Calculated properties

[DFT-r2SCAN] MoSTe (Cm), freestanding sheet, 1-layer: IP = 5.28 eV
[DFT-PBE] CdAuSb (F-43m): lattice parameter a = 6.676 Å, theoretical density = 9.625 g/cm³, nearest-neighbor distance averaged over all atoms = 2.891 Å, average distance from Au to its 8 nearest neighbors = 2.891 Å
[DFT-r2SCAN] L21 Ni2MnSb (110) surface, film 4.2 angstroms in thickness: net magnetic moment μ = 1.29 Bohr magnetons per atom
[PBE+D3(BJ)] zirconium ditelluride (P-3m1), freestanding sheet, 1-layer: DOS near EF (about ±0.2 eV) = 0.344 states/eV per atom
[HSE06@PBE] Ga2TeSe, neutral vacant Te site (site 3 of 3) in a sheet, calculated in a cell of 36 atoms (remark: doubtful): IP = 5.64 eV
[DFT-PBE] Ag7Ca2 (001) surface (Cmcm), film 14.3 angstroms in thickness: workfunction = 3.91 eV
[PBE+D3(BJ)] cubic gallium(III) phosphide (110) surface, film 11.7 angstroms in thickness: surface energy σ = 1.01 J/m2 [expt.: surface energy = 1.9 J/m² (zinc-blende, (110) face)]
[PET-OMAD-S (machine-learned potential)] CuBe3 (001) surface (C2/m), film 19.3 angstroms in thickness: surface energy σ = 2.17 J/m2
[rev-vdW-DF2] MnSb2Se4 (C2/m): lattice parameter a = 13.11 Å, b = 3.991 Å, c = 15.15 Å, interaxial angle β in the conventional cell = 115.6 ° [expt.: a = 13.076, b = 3.965, c = 15.236 Å (single crystal, single-crystal X-ray diffraction, on the paper's own axes)]
[DFT-r2SCAN] CrW2NbP2 (110) surface (P4mm), film 4.5 angstroms in thickness (remark: doubtful: it includes the strain energy of another functional's geometry): surface energy σ = 1.74 J/m2
[DFT (LDA)] Mg3Bi (Pm-3m): DOS near EF (about ±0.4 eV) = 0.386 states/eV per atom
[DFT-PBE] ScBaGeSi, film, in (010) orientation,, ~8 Å thick, indexed on the ordered crystal's axes: workfunction = 3.32 eV